Simulation summary

We ran r²SCAN on the thorium vanadium nitride ThVN3 in R3c, No. 161 and found that its mean atomic volume is 11.9 Å³/atom.
When the potassium scandium fluoride KSc2F7 in C2/m, No. 12 is calculated with r2SCAN+rVV10, the net spin moment is 0.00 Bohr magnetons per atom.
When Ti3Nb2Ga3 in P63/mcm is calculated with r²SCAN, the mean atomic volume is 16.9 Å³/atom.
We ran r2SCAN+rVV10 on chalcopyrite ZnSnAs2 in I-42d and found that its mean atomic volume is 25.0 Å³/atom. In experiments on ZnSnAs2 (I-42d), the volume is 25.04 Å³/atom (diffraction).
When the (111) facet of B4AsP3 in P-43m, No. 215 is calculated with r²SCAN (remark: may be polar), the surface formation energy is 2.52 J/m^2.
When the (001) facet of KIr2B2H in P4/mmm, No. 123 is calculated with r²SCAN, the work function φ is 0.76 eV.
We ran r²SCAN on the yttrium tin fluoride YSnF7 in P2_1/c, No. 14 and found that its mean atomic volume is 14.5 Å³/atom. In the lab, YSnF7 (P21) shows a volume of 14.43 Å³/atom (293 K, diffraction).
We ran r2SCAN+rVV10 on the (10-11) facet of RaAuBi intermetallic in P-6m2, No. 187 and found that its surface formation energy is 0.64 J/m^2.